1. HfTi₂Ag₂S₆ in #162, neutral S_Ag, 33-atom supercell, referenced to the pure elements: PBEsol formation enthalpy 1.11 eV
2. CaCO₃ in #2, neutral V_Ca, 30 atoms/cell: r2SCAN net spin magnetization integrated over the cell 2 μB, largest atomic spin magnetic moment 0.239 μB
3. cubic perovskite TlMnCl3 in Pm-3m, neutral Li interstitial, 30-atom cell: PBEsol (remark: doubtful) net spin magnetization integrated over the cell 0.000 μB, largest atomic spin magnetic moment 4.176 μB
4. Zn₃NiSc in #221, neutral Zn_Ni, 30 atoms/cell: PBEsol density of states within about 0.4 eV of the Fermi energy 0.472 states/eV per atom
5. MgSr₄Ba₅ in #123, (101)-oriented surface, 12.9 Å slab: PBEsol WF 2.43 eV
6. InHg₂AgS₄ in #8, (010)-oriented surface, 8.2 Å slab: MS-PBEl CBM depth below vacuum 4.09 eV
7. chalcopyrite CdGeAs₂, Ru_Ge, substitution level 1/8: MS2 (remark: doubtful: it includes the strain energy of another functional's geometry) ΔE_sub 1.16 eV
8. Al₆PAsSb₄ in #1, neutral Al_P, 48 atoms/cell: N12 computed largest spacing between adjacent energy levels near the Fermi level 0.618 eV, computed electronic gap between occupied and empty levels 0.000 eV
9. InAgS₂ in #160, neutral Agᵢ, 28 atoms/cell: HSE06 computed largest spacing between adjacent energy levels near the Fermi level 1.367 eV, computed electronic gap between occupied and empty levels 0.000 eV; vs measured: undoped InAgS2 (chalcopyrite, I-42d): band gap 1.9 eV (direct, at unspecified low temperature, electroreflectance)
10. InZn₆Cu₆ in #12, neutral V_Zn (site 1 of 3), 26 atoms/cell: PBEsol density of states within about 0.4 eV of the Fermi energy 0.272 states/eV per atom
11. AlCdAsSe in #160, (112̄0)-oriented surface, 6.2 Å slab: HSE06 CBM depth below vacuum 4.08 eV
12. wurtzite CdTe, Zn_Cd, substitution level 1/18: HSE06 computed largest spacing between adjacent energy levels near the Fermi level 1.632 eV, computed electronic gap between occupied and empty levels 1.632 eV; vs measured: CdTe (P63mc): band gap 1.47 eV (film, UV-Vis absorption)
13. AlTiLaGe₂ in #119: r²SCAN+D3(BJ)-ATM density of states within about 0.4 eV of the Fermi energy 0.716 states/eV per atom
14. Ho₂CN₂O₂ in #164: PBEsol unit-cell parameter a 3.683 angstrom, c 8.093 angstrom
15. AuRb₃Br₂ in #71: MACE-MPA-0 (machine-learned potential) average volume per atom 42.3 Å3/atom
16. Pd₂RuSc₃ in #123, neutral V_Pd, 24-atom supercell, referenced to the pure elements: PBEsol formation enthalpy 2.25 eV